Formula; Space group; System; Method; Remark; Result; lab value
monoclinic Al1 Ga1 In2 O6; Cm, no. 8; (001) biaxial strain, ε = -0.75%; DFT-PBEsol; doubtful; orientationally averaged effective hole mass (harmonic average) 3.284 m₀; -
FeCoC2O6; R-3; -1.6% biaxial strain in the (0001) plane; DFT (LDA); -; "DOS within ~0.2 eV of E_F 0.846 states/eV per atom; electron spin polarization in an energy window around E_F -96.29 %; largest atomic spin magnetic moment 3.619 Bohr magnetons; total energy per atom referenced to zero strain 4.237 meV per atom; average of the two in-plane principal stresses (tension taken as positive) -4.729 GPa"; -
trigonal Ga1 In1 S1 Se1; P-3m1, no. 164; biaxially strained by +3.6% in the (0001) plane, cell otherwise fixed; DFT (r2SCAN); -; computed smallest direct gap 0.545 eV; -
hexagonal Ag3 As1 Ca3 P1 Sb1; P-6, no. 174; (0001) biaxial strain, ε = +0.5%; DFT-PBEsol; -; mean atomic volume 21.3 A^3/atom; -
trigonal Al2 As6 Ga3 In1; P3m1, no. 156; -; DFT (r2SCAN); -; orientationally averaged effective hole mass (harmonic average) 0.220 m₀; -
α-stannous oxide; P4/nmm, no. 129; (001) biaxial strain, ε = +1.5%; DFT (LDA); -; "total energy per atom referenced to zero strain 3.865 meV per atom; average of the two in-plane principal stresses (tension taken as positive) 2.514 GPa"; -
WC-type molybdenum phosphide; -; -; BLYP; without LO-TO splitting; highest optical phonon frequency at Γ 373 1/cm; highest zone-centre phonon = 409 cm⁻¹ (single crystal, Raman at room temperature)
tetragonal Cu1 Fe1 H6 K2; P4/mmm, no. 123; -; DFT-PBE; -; "DOS within ~0.2 eV of E_F 0.447 states/eV per atom; electron spin polarization in an energy window around E_F -78.89 %; largest atomic spin magnetic moment 1.765 Bohr magnetons"; -